Computed values

Within r2SCAN+rVV10, kesterite Cu2ZnSnSe4 (space group I-4) is found to have an enthalpy of formation of -0.46 eV per atom. Measurements on Cu2ZnSnSe4 (I-4) find a formation enthalpy of -392 kJ/mol (calorimetry of direct synthesis from the elements).